Computed values

- andalusite (Al2SiO5), mercury replacing aluminum (HgAl) (5-fold site), 1 out of 8: LDA calculated widest gap near the Fermi level 2.977 eV, calculated gap between filled and empty levels 0.235 eV; vs measured: undoped Al2SiO5 (andalusite, Pnnm): band gap = 9.2 eV (300 K, normal-incidence specular reflectance)
- calcium tungstate in #13, neutral oxygen vacancy (VO) (4-fold site), 24-atom host supercell: HSE06 calculated widest gap near the Fermi level 2.882 eV, calculated gap between filled and empty levels 2.128 eV
- RbSbTe2 in #166, selenium replacing tellurium (SeTe), 1 out of 14: HSE06 calculated widest gap near the Fermi level 1.127 eV, calculated gap between filled and empty levels 1.127 eV
- silicon, substitutional lead atom (PbSi), 1 out of 54: SOGGA calculated widest gap near the Fermi level 0.295 eV, calculated gap between filled and empty levels 0.295 eV; vs measured: undoped Si (adamantine, Fd-3m): band gap = 1.12 eV (300 K)
- CdHg6Te7 in #1, neutral antisite cadmium on the mercury sublattice (CdHg) (site 4 of 6), 28-atom host supercell: PBE0 calculated widest gap near the Fermi level 0.883 eV, calculated gap between filled and empty levels 0.883 eV
- O1-nickel dioxide in #164, palladium replacing nickel (PdNi), 1 out of 18: r2SCANh calculated widest gap near the Fermi level 2.179 eV, calculated gap between filled and empty levels 2.179 eV
- KThCuS3 in #63, neutral antisite copper on the sulfur sublattice (CuS) (5-fold site), 36-atom host supercell: HSEsol calculated widest gap near the Fermi level 1.601 eV, calculated gap between filled and empty levels 0.722 eV, net spin moment of the cell 1 μB, largest spin moment on one atom 0.089 μB; vs measured: undoped KThCuS3 (Cmcm): band gap = 2.95 eV (optical measurement)
- Rb5RaK4Cu2Sb4 in #8, pair arrangement: intermediate: r2SCAN (remark: doubtful: the moment doesn't fit the electron count, so bands are partly filled on this k-mesh) calculated widest gap near the Fermi level 1.194 eV, calculated gap between filled and empty levels 0.000 eV
- YTiSi2O7 in C2, H substituting for O (site 2 of 4), 7.14% H: HLE16 calculated widest gap near the Fermi level 2.734 eV, calculated gap between filled and empty levels 0.000 eV
- cesium carbonate in #14, neutral cesium vacancy (VCs) (12-fold site), 24-atom host supercell: DD-r2SCANH calculated widest gap near the Fermi level 5.217 eV, calculated gap between filled and empty levels 1.432 eV, largest spin moment on one atom 0.395 μB
- alpha-bismuth ferrite, palladium replacing iron (PdFe), 1 out of 6: HSE06 (remark: doubtful) calculated widest gap near the Fermi level 1.274 eV
- phenacite-type germanium nitride, beryllium replacing germanium (BeGe), 1 out of 18: HSE06 calculated widest gap near the Fermi level 1.885 eV, calculated gap between filled and empty levels 0.000 eV, net spin moment of the cell 2 μB, largest spin moment on one atom 0.625 μB
- In4GaAl2As7 in #160: r2SCAN0 calculated widest gap near the Fermi level 1.549 eV, calculated gap between filled and empty levels 1.549 eV
- MgZnSn2As4 in #82, sulfur replacing arsenic (SAs), 1 out of 16: HSE06 calculated widest gap near the Fermi level 0.703 eV, calculated gap between filled and empty levels 0.000 eV
- Cu2GaAlS4 in I-42m: AM05 calculated widest gap near the Fermi level 0.955 eV, calculated gap between filled and empty levels 0.955 eV
- FrKAu4P2 in #119: HSE06 calculated widest gap near the Fermi level 1.627 eV, calculated gap between filled and empty levels 1.627 eV